We ran HSE06 fit to orders, Monte Carlo on CaMn2SnO6 (R3) (transition: Curie) and found that its TC from Jij fitted to HSE06 energies of spin configurations is 153 K.
We ran HSE06 fit to orders, Monte Carlo on spinel Cr2Se4Zn (couplings: orders-hse06, transition: Curie, tesla: 5, scale: 1.44) (remark: with the couplings times 1.44) and found that its TC from Jij fitted to HSE06 energies of spin configurations is 132 K.
We ran HSE06 fit to orders, Monte Carlo on Fe5SiO8 (R3m) (transition: Curie) and found that its TC from Jij fitted to HSE06 energies of spin configurations is 553 K.
We ran HSE06 fit to orders, Monte Carlo on manganese iron gallium oxide (MnFeGaO4) (Imma) (transition: Curie) and found that its TC from Jij fitted to HSE06 energies of spin configurations is 286 K. In experiments on MnFeGaO4 (spinel, Fd-3m), the Curie temperature is 223 K.
We ran HSE06 fit to orders, Monte Carlo on manganese scandium oxide (Mn2Sc2O7) (Fd-3m) (couplings: orders-hse06, transition: Curie, tesla: 5, scale: 0.5) (remark: with the couplings times 0.5) and found that its TC from Jij fitted to HSE06 energies of spin configurations is 24 K.
We ran HSE06 fit to orders, Monte Carlo on Ba5Cr5O14 (P-3m1) (transition: Curie) and found that its TC from Jij fitted to HSE06 energies of spin configurations is 139 K.
We ran HSE06 fit to orders, Monte Carlo on ilmenite-type MnNiO3 (R-3) (transition: Curie) and found that its TC from Jij fitted to HSE06 energies of spin configurations is 234 K. When it is measured, the Curie temperature is 437 K.
When pyrochlore Lu2O7V2 is calculated with HSE06 fit to orders, Monte Carlo, the TC from Jij fitted to HSE06 energies of spin configurations is 36 K. In experiments on it, the Curie temperature is 72.5 K (pyrochlore).